Formula	Space group	Case	Method	Remark	Result	experimental value
SnHfMoS6	P3m1	-	PBEsol+SOC	-	density of states N(E) averaged over approximately E<sub>F</sub> ± 0.2 eV 0.209 states/eV per atom	-
AuCu	Pm-3m	-	rSCAN	-	density of states N(E) averaged over approximately E<sub>F</sub> ± 0.2 eV 0.291 states/eV per atom; Fermi-surface average of v<sub>F</sub> 11.28 10⁵ m/s	-
Sr2Pd3CuBi4	P-4m2	-	r²SCAN+rVV10	-	density of states N(E) averaged over approximately E<sub>F</sub> ± 0.2 eV 0.423 states/eV per atom	-
MnGa4	Im-3m	+3% shear strain between [110] and [001]	r²SCAN+rVV10	not the ground state	density of states N(E) averaged over approximately E<sub>F</sub> ± 0.2 eV 0.280 states/eV per atom; degree of spin polarisation around E<sub>F</sub> 67.10 %; largest single-site spin moment (m<sub>max</sub>) 1.120 μ_B; energy relative to the unstrained structure 3.507 meV/atom; τ<sub>shear</sub> 2.231 GPa	unstrained MnGa4 (cubic PtHg4 type, Im-3m): ordered moment 0.8 μB (for Mn, 1.5 K, neutron powder diffraction)
MgHgPbSnTe<sub>4</sub>	P2/m	-	AM05	-	density of states N(E) averaged over approximately E<sub>F</sub> ± 0.2 eV 0.196 states/eV per atom	-
YSc2GaC	P4/mmm	-	GGA-PBEsol	-	density of states N(E) averaged over approximately E<sub>F</sub> ± 0.2 eV 0.264 states/eV per atom; arithmetic mean of the Voigt and Reuss shear moduli 79.72 GPa; modulus of elasticity (Hill average) 188.4 GPa; second-order elastic constant C<sub>11</sub> 219.0 GPa; second-order elastic constant C<sub>12</sub> 51.44 GPa; second-order elastic constant C<sub>13</sub> 30.29 GPa	-
CrMnF<sub>6</sub>	R-3	-	GGA-PBEsol	-	density of states N(E) averaged over approximately E<sub>F</sub> ± 0.2 eV 0.591 states/eV per atom; degree of spin polarisation around E<sub>F</sub> 57.17 %; largest single-site spin moment (m<sub>max</sub>) 3.293 μ_B	-
Sr	Im-3m	-	GGA-PBEsol	-	density of states N(E) averaged over approximately E<sub>F</sub> ± 0.2 eV 1.113 states/eV per atom; Fermi-surface average of v<sub>F</sub> 2.923 10⁵ m/s; arithmetic mean of the Voigt and Reuss shear moduli 7.15 GPa; modulus of elasticity (Hill average) 18.02 GPa; second-order elastic constant C<sub>11</sub> 15.33 GPa; second-order elastic constant C<sub>12</sub> 11.18 GPa	Sr (Fm-3m): shear modulus 6.03 GPa, Young's modulus 15.69 GPa (polycrystal, 298 K)
La<sub>2</sub>Ru<sub>2</sub>SnSi	P4mm	-	optB88-vdW	-	density of states N(E) averaged over approximately E<sub>F</sub> ± 0.2 eV 0.844 states/eV per atom	-
Nb<sub>6</sub>MoRu	I4/mmm	-	r²SCAN+rVV10	-	density of states N(E) averaged over approximately E<sub>F</sub> ± 0.2 eV 0.618 states/eV per atom	-
Pd<sub>5</sub>Ni<sub>2</sub>Sb	I4/mmm	-	OFR2	-	density of states N(E) averaged over approximately E<sub>F</sub> ± 0.2 eV 1.037 states/eV per atom; degree of spin polarisation around E<sub>F</sub> -63.72 %; largest single-site spin moment (m<sub>max</sub>) 0.657 μ_B	-
Cu<sub>5</sub>Ni<sub>4</sub>	I4/mmm	with the lattice vectors of Mo<sub>5</sub>Ni<sub>4</sub>	GGA-PBEsol	-	density of states N(E) averaged over approximately E<sub>F</sub> ± 0.2 eV 1.311 states/eV per atom; degree of spin polarisation around E<sub>F</sub> -48.97 %; largest single-site spin moment (m<sub>max</sub>) 0.250 μ_B	-
CeSF	P4/nmm	-	r²SCAN+SOC	-	density of states N(E) averaged over approximately E<sub>F</sub> ± 0.2 eV 1.565 states/eV per atom; largest single-site spin moment (m<sub>max</sub>) 0.925 μ_B; largest magnitude of the atomic orbital moment μ<sub>L</sub> 0.353 μ_B	-
tetragonal Ba2TcSe4	#139	+2.4% biaxial strain parallel to (100), zero out-of-plane strain	r²SCAN	-	density of states N(E) averaged over approximately E<sub>F</sub> ± 0.2 eV 0.613 states/eV per atom; energy relative to the unstrained structure 11.06 meV/atom; ⟨σ<sub>∥</sub>⟩ (tension positive) 2.550 GPa	-
Pd<sub>2</sub>CuGa	P4/mmm	-	PBEsol+SOC	-	density of states N(E) averaged over approximately E<sub>F</sub> ± 0.2 eV 0.190 states/eV per atom; Fermi-surface average of v<sub>F</sub> 6.134 10⁵ m/s	-
CaFeC	P4/nmm	-	HSE	-	density of states N(E) averaged over approximately E<sub>F</sub> ± 0.2 eV 0.235 states/eV per atom	-
Nb<sub>3</sub>S<sub>4</sub>Se<sub>2</sub>	P3m1	-	DFT-LDA	-	density of states N(E) averaged over approximately E<sub>F</sub> ± 0.2 eV 0.930 states/eV per atom	-
Mo<sub>4</sub>AgGeC<sub>2</sub>	P-6m2	-	HSE12s	-	density of states N(E) averaged over approximately E<sub>F</sub> ± 0.2 eV 0.382 states/eV per atom	-
SbAlB<sub>2</sub>P<sub>4</sub>	P3m1	with the lattice vectors of GaAlB<sub>2</sub>P<sub>4</sub>	GGA-PBEsol	-	density of states N(E) averaged over approximately E<sub>F</sub> ± 0.2 eV 0.483 states/eV per atom	-
CoPt2Ni5	Cmmm	-	r²SCAN	-	density of states N(E) averaged over approximately E<sub>F</sub> ± 0.2 eV 1.052 states/eV per atom; degree of spin polarisation around E<sub>F</sub> -71.53 %; largest single-site spin moment (m<sub>max</sub>) 1.998 μ_B	-
RuZrNbN2	R3m	-	HSE	-	density of states N(E) averaged over approximately E<sub>F</sub> ± 0.2 eV 0.404 states/eV per atom	-
Pd<sub>5</sub>SnPb	P4/mmm	+0.5% [001] uniaxial strain	GGA-PBEsol	-	density of states N(E) averaged over approximately E<sub>F</sub> ± 0.2 eV 0.243 states/eV per atom; energy relative to the unstrained structure 0.112 meV/atom; tension-positive uniaxial stress 0.469 GPa	-
hcp Cu	-	-	DFT-LDA	-	density of states N(E) averaged over approximately E<sub>F</sub> ± 0.2 eV 0.299 states/eV per atom; Fermi-surface average of v<sub>F</sub> 10.51 10⁵ m/s; arithmetic mean of the Voigt and Reuss shear moduli 68.64 GPa; modulus of elasticity (Hill average) 184.7 GPa; second-order elastic constant C<sub>11</sub> 295.3 GPa; second-order elastic constant C<sub>12</sub> 171.9 GPa	Cu (fcc, Fm-3m): shear modulus 48.3 GPa, Young's modulus 129.8 GPa
Ca<sub>2</sub>WInO<sub>6</sub>	Fm-3m	-	GGA-PBEsol	doubtful: the average over energy may be far from the value at the Fermi level itself, and can even change the other way	density of states N(E) averaged over approximately E<sub>F</sub> ± 0.2 eV 0.705 states/eV per atom	-